DFT results

Task: estimate the rMS-RPBEl result for IrOPY [P4/nmm, no. 129] (remark: doubtful: it includes the strain energy of another functional's geometry).
Answer: formation enthalpy -1.91 eV per atom

Q: What does HISS give for CeIrGa3 [Fmm2]?
A: The mean density of states in a window of roughly ±0.4 eV centred on E_F is 0.617 states/eV per atom.

Task: estimate the rev-vdW-DF2 result for silicon diselenide [I4/mcm, no. 140].
Answer: V/N 29.8 Å3/atom
Measurements on SiSe2 (Ibam) find a volume of 28.28 Å³/atom (diffraction).

Task: estimate the PET-OMat-S (machine-learned potential) result for Al3Co2Cu [Cmmm, no. 65].
Answer: incompressibility 151 GPa

Q: What does DFT-r2SCAN give for Al3AsNP [Imm2, no. 44] (under uniaxial strain of -1% in the [010] direction) (remark: without LO-TO splitting)?
A: The ω_max(Γ) is 540 cm^-1.

Task: estimate the EAM (force field) result for AgAl6CuTi4 [C2/m, no. 12] (remark: doubtful: it relaxed to a cell whose proportions differ from the given one's by over 8%).
Answer: V/N 16.9 Å3/atom

Q: What does evGW0@r²SCAN give for F2HNa3 [Immm, no. 71]?
A: The computed minimum vertical band gap is 9.688 eV.

Task: estimate the DFT-r2SCAN result for Mg2N2Sr [P-3m1, no. 164] (ε = +1.5% along [1-100], all other strain components zero).
Answer: computed energy gap 2.33 eV

Task: estimate the DFT-r2SCAN result for C3Mg2N6Zn [C2/m, no. 12] (P = 4 GPa).
Answer: lowest ω_opt(Γ) (< 0 if imaginary) 144.0 cm^-1, mean high-frequency relative permittivity 3.635 and direction-averaged n(0) 1.907

Task: estimate the MACE-MPA-0 (machine-learned potential) result for AlGaN3Sc [Imm2, no. 44].
Answer: formation enthalpy -1.02 eV per atom

Task: estimate the DFT-r2SCAN result for GePd2 [P4/nmm, no. 129].
Answer: ab-plane electron-phonon resistivity at 300 K 25.61 μΩ-cm, 300 K lattice-scattering resistivity along c 39.32 μΩ-cm, electron-phonon coupling strength λ 0.304 and electron MFP at 300 K 13.09 nm

Task: estimate the MACE-MPA-0 (machine-learned potential) result for LaMgPd2Si [I-4m2, no. 119].
Answer: G_H 17.37 GPa, Young's modulus (Voigt–Reuss–Hill average) 48.74 GPa, C11 100.8 GPa, C12 73.04 GPa, C13 76.30 GPa and C33 98.51 GPa

Q: What does rVV10 give for AgCNO [Cmcm, no. 63] ((010) in-plane biaxial strain of +0.8%)?
A: The V/N is 15.5 Å3/atom.

Q: What does r²SCAN+D3(BJ)-ATM+SOC give for CuMg4Pt [I422, no. 97] (remark: doubtful)?
A: The mean density of states in a window of roughly ±0.2 eV centred on E_F is 0.406 states/eV per atom.

Q: What does DFT-HSE06 give for CaNRhSi [P4/nmm, no. 129]?
A: The lowest ω_opt(Γ) (< 0 if imaginary) is 99.75 cm^-1.

Task: estimate the rVV10 result for Se6TaTiZr [P3m1, no. 156] ((0001) in-plane biaxial strain of +1.5%).
Answer: mean density of states in a window of roughly ±0.2 eV centred on E_F 0.444 states/eV per atom, strain energy 4.049 meV atom⁻¹ and ⟨σ_∥⟩ (tension positive) 1.736 GPa

Q: What does TPSS give for Fe2PdPt [P4/mmm, no. 123] ((001) in-plane biaxial strain of +1.6%)?
A: The mean density of states in a window of roughly ±0.2 eV centred on E_F is 0.714 states/eV per atom, the mean Fermi velocity ⟨v_F⟩ is 4.156 10⁵ m/s, the spin polarisation near the Fermi level is -60.21 % and the max. atomic spin moment m_s is 3.029 μB.

Q: What does DFT-r2SCAN give for PdV [P4/mmm, no. 123]?
A: The electron-phonon resistivity at 300 K is 17.9 μΩ-cm.

Task: estimate the PET-MAD-S 1.6+D3(BJ) (machine-learned potential) result for B2C8HgN8 [P-3m1, no. 164] ((0001) in-plane biaxial strain of -1.5%) (remark: without LO-TO splitting).
Answer: ω_max(Γ) 2212 cm^-1

Task: estimate the r²SCAN+rVV10+SOC result for IrRhIn2 [P4/mmm].
Answer: formation enthalpy -0.33 eV per atom

Q: What does PET-OMAD-S (machine-learned potential) give for Ag3Ga2Sr [P6/mmm, no. 191]?
A: The C44 is 28.21 GPa, the Poisson's ratio (Voigt–Reuss–Hill average) is 0.321, the longitudinal acoustic velocity (polycrystalline average) is 3.680 km s⁻¹, the transverse acoustic velocity v_T in polycrystalline form is 1.889 km s⁻¹ and the Debye characteristic temperature from elastic data is 231.8 K.

Task: estimate the DFT-r2SCAN result for AgBiF4 [P4/mmm, no. 123].
Answer: m_e* 0.50 m_0

Task: estimate the PET-MAD-S 1.6 (machine-learned potential) result for Cl4FrK3 [Cmmm, no. 65].
Answer: incompressibility 17 GPa

Q: What does r²SCAN+SOC give for AcNa2S4Y [P2/m, no. 10] (P = 6 GPa)?
A: The computed energy gap is 2.37 eV.

Task: estimate the HISS result for potassium tellurate [I4/mmm, no. 139].
Answer: computed minimum vertical band gap 4.802 eV

Q: What does TM give for AlAsGaN [P3m1, no. 156] (P = 9 GPa)?
A: The V/N is 15.2 Å3/atom.

Task: estimate the HISS+SOC result for C3OZr4 [Pm-3m, no. 221].
Answer: computed energy gap 0.00 eV

Q: What does rev-vdW-DF2 give for Ca2ZnO3 [Cmc21]?
A: The computed minimum vertical band gap is 2.679 eV.

Task: estimate the PBEsol+DMFT result for Ba2CoFeMn2P4 [C222, no. 21] (P = 9 GPa).
Answer: max. long-lived d moment (PM state) 0.513 μB, maximum instantaneous local moment of a d shell 1.978 μB and mass enhancement m*/m 1.452

Task: estimate the DFT-r2SCAN result for AlB2-type ZrB2 [P6/mmm].
Answer: V/N 10.3 Å3/atom
When it is measured, the volume is 10.18 Å³/atom (diffraction).

Q: What does PET-OMat-S+D3(BJ) (machine-learned potential) give for AgPSi [R3m, no. 160]?
A: The lowest ω_opt(Γ) (< 0 if imaginary) is 78.27 cm^-1.

Task: estimate the PET-MAD-S 1.6 (machine-learned potential) result for AlBi7Ga6 [R3m, no. 160].
Answer: V/N 32.1 Å3/atom